At the HSE06@PBE level, SrHfO3 [Cmcm, no. 63] (uniaxial strain ε = -0.5% along [100]) shows a calculated smallest direct gap of 5.739 eV. Experimentally, SrHfO3 (Pnma) has a band gap of 6.1 eV (film, spectroscopic ellipsometry).
At the revPBE level, ordered Si0.5Ge0.5S2 [P2_1, no. 4] shows a calculated smallest direct gap of 1.912 eV.
At the hybrid DFT (HSE06) level, corundum-type Cr2O3 (+2% isotropic strain within the (10-10) plane) shows a calculated smallest direct gap of 4.532 eV and a largest spin moment on one atom of 2.848 μB. In experiments on Cr2O3 (corundum, R-3c), the smallest direct gap is 3.2 eV (film, 300 K, UV-Vis-IR absorption). In experiments on unstrained Cr2O3 (R-3c), the ordered moment is 2.76 μB (for Cr, extrapolated to 0 K).
According to HSE03, MgCdZnO3 [Cm, no. 8] (under +1.5% shear between [010] and [001]) has a calculated smallest direct gap of 2.190 eV.
At the DFT-PBE level, ordered Sn0.5Si0.5O2 [F222, no. 22] (-2% isotropic strain within the (001) plane) shows a calculated smallest direct gap of 2.419 eV.
At the DFT-PBEsol level, Al2SiO5 [C2/c, no. 15] shows a calculated smallest direct gap of 5.778 eV. When Al2SiO5 (Pnma) is measured, the band gap is 9.1 eV (single crystal, XPS valence edge plus core-level electron energy loss onset).
According to DFT-PBEsol, PbSi7C8 [Pm, no. 6] has a calculated smallest direct gap of 0.932 eV.
According to HSE06@PBE, BeCdSSe [R3m, no. 160] has a calculated smallest direct gap of 2.907 eV.
According to HSE06@PBE, GeSi5C6 [P3m1, no. 156] (at p = 4 GPa) has a calculated smallest direct gap of 4.164 eV.
According to HSE06@PBE, CdPtF6 [R-3m, no. 166] has a calculated smallest direct gap of 4.540 eV.
At the hybrid DFT (HSE06) level, Li8PbO6 [R-3, no. 148] shows a calculated smallest direct gap of 4.174 eV.
According to hybrid DFT (HSE06), ordered Si0.25Ge0.75 [R3m, no. 160] has a calculated smallest direct gap of 1.049 eV.